Q: What does GGA-PBE give for Ge3Sn (P63mc, No. 186)?
A: The volume is 27 Å³/atom.

Task: estimate the GGA-PBE result for aluminum scandium nitride (AlSc3N4) (Pmmm, No. 47).
Answer: volume 11 Å³/atom

Q: What does r²SCAN give for hexagonal Na3Sb (4 GPa)?
A: The volume is 25 Å³/atom.
As measured, Na3Sb (P63/mmc) at ambient pressure has a volume of 29.48 Å³/atom (diffraction).

Task: estimate the GGA-PBEsol result for Ga3NAs2 (P3m1, No. 156).
Answer: volume 19 Å³/atom

Task: estimate the GGA-PBEsol result for titanium platinum silicide (TiPtSi) (Pnma, No. 62) (-3% (001) biaxial strain).
Answer: volume 14 Å³/atom

Q: What does SevenNet-l3i5 (machine-learned potential) give for hafnium tantalum niobium carbide (HfTa3NbC5) (I4mm, No. 107) (+1.5% (100) biaxial strain)?
A: The volume is 12 Å³/atom.

Task: estimate the PET-OMat-S (machine-learned potential) result for intermetallic FeCo2Ni (P2/m, No. 10).
Answer: volume 11 Å³/atom

Task: estimate the rev-vdW-DF2 result for Ga2B2N3P (Pmm2, No. 25) (2 GPa).
Answer: volume 13 Å³/atom